DFT results

TaMo₇ in #71; HSE06; energy of formation: -0.07 eV/atom
orthorhombic Sb2Se3 in Pnma; rev-vdW-DF2; volume: 27.4 Å³/atom; vs experimental value: volume = 26.92 Å³/atom (diffraction)
ZrTaMo2S8 in Pmm2, +2% biaxial strain in the (010) plane; vdW-DF-C09; density of states within about 0.4 eV of the Fermi level: 0.539 states/eV per atom
Li3CuF6 in R3; PBEsol+U+D3(BJ); net moment: 0.20 μB/atom
Al₄SnSiTe₂ in #82, +2% (001) biaxial strain, out-of-plane dimension fixed; r2SCAN; energy relative to the unstrained cell: 7.937 meV/atom; mean in-plane stress, positive in tension: 2.162 GPa
TiRh₃B in #221; HSE06; calculated band gap: 0.00 eV
Ba₃Cu₆SiGe₂ in #12, +1.5% biaxial strain parallel to (001); PBEsol (remark: doubtful); energy relative to the unstrained cell: 5.574 meV/atom
CsCl-type MnPd, -1% biaxial strain parallel to (111); MS1 (remark: not the ground state; doubtful); mean Fermi velocity: 5.456 10⁵ m/s